| formula | symmetry | case | lab value | theory | remark | result |
|---|---|---|---|---|---|---|
| kesterite Ag2GeS4Zn | - | - | Ag2GeS4Zn (tetragonal, I-42m): band gap = 2.5 eV | HSE06 | - | computed smallest direct gap 2.172 eV |
| hexagonal InScSe2 | P63/mmc | +2% biaxial strain in the (0001) plane, other dimensions held | - | optB88-vdW | - | computed smallest direct gap 0.887 eV |
| tetragonal Al2S4Sr | I422 | +1.6% biaxial strain in the (110) plane | - | DSH | - | computed smallest direct gap 5.836 eV |
| cubic Ba2LuO6P | Fm-3m | +1.6% biaxial strain in the (001) plane, other dimensions held | - | PBEsol | - | computed smallest direct gap 4.124 eV |
| AsOF | Pna21 | +3% uniaxial strain along [001], other dimensions held | - | LDA | doubtful: it relaxed to a cell whose proportions differ from the given one's by over 8% | computed smallest direct gap 3.652 eV |
| Cd3Hg2Zn2S7 | R3m | - | - | HISS | - | computed smallest direct gap 1.844 eV |
| rhombohedral HfO3Zn | R-3 | - | - | r²SCAN+D3(BJ)-ATM | - | computed smallest direct gap 4.862 eV |
| cubic InMgRhTi | F-43m | - | - | HSE06 | - | computed smallest direct gap 1.633 eV |
| orthorhombic AlAs3In3Sb | Amm2 | - | - | HSE12 | - | computed smallest direct gap 0.893 eV; hole mass (harmonic mean over directions) 0.137 m_e |
| zircon-type HfO4Si | - | - | - | DSH | - | computed smallest direct gap 9.115 eV |
| arsenopyrite-type AsFeTe | - | -3% uniaxial strain along [010], other dimensions held | - | HSE06 | - | computed smallest direct gap 1.676 eV; energy relative to the unstrained cell 14.84 meV/atom; uniaxial stress, positive in tension -9.403 GPa |
| rhombohedral CdPb2S4Sn | R3m | on the lattice of Pb2CdSnSe4 | - | OFR2 | doubtful: a control may not isolate what it is meant to, or may not be quite as described | computed smallest direct gap 1.024 eV |
| tetragonal Cd2P4SiSn | I-42m | - | - | SG4 | - | computed smallest direct gap 0.276 eV |
| trigonal ordered Mg0.25Cd0.75Se | P3m1 | - | - | GW (G₀W₀@r²SCAN) | - | computed smallest direct gap 2.050 eV |
| rhombohedral ordered In0.75Al0.25N | R-3m | - | - | revTPSS | - | computed smallest direct gap 0.835 eV |
| monoclinic O8Sb2SnSr | C2/m | - | - | GW (G₀W₀@r²SCAN) | - | computed smallest direct gap 4.002 eV |
| Zr2S3Se | C2/m | - | - | vdW-DF-C09 | - | computed smallest direct gap 0.732 eV |
| rhombohedral PS3Sn | R-3 | -3% uniaxial strain along [11-20], other dimensions held | - | GW (G₀W₀@PBE) | - | computed smallest direct gap 2.479 eV |
| tetragonal CdMgO4Zn2 | P-42m | - | - | DD-RSH-CAM+SOC | - | computed smallest direct gap 3.775 eV |
| hexagonal C3Ca3Se | P-6m2 | -2.25% uniaxial strain along [0001] | - | HSE06 | - | computed smallest direct gap 2.783 eV; energy relative to the unstrained cell 4.003 meV/atom; uniaxial stress, positive in tension -2.993 GPa |
| tetragonal AlBGa2N4 | P-42m | - | - | HSE06 | - | computed smallest direct gap 4.332 eV; hole mass (harmonic mean over directions) 0.609 m_e |
| Li4AgNI2 | Immm | - | - | HSE06 | - | computed smallest direct gap 2.790 eV |
| Sb2Se2Te | R3m | +1% uniaxial strain along [0001] | - | r²SCAN0 | doubtful: the step to a band edge, which was taken from another method's bands, may not hold here | computed smallest direct gap 0.941 eV |
| monoclinic Pb2Se3Sn | P21/m | - | Pb2Se3Sn (alloy, Fm-3m): band gap = 0.1 eV (film, doped, 2 K, infrared Landau-level magneto-spectroscopy) | HISS | - | computed smallest direct gap 0.339 eV |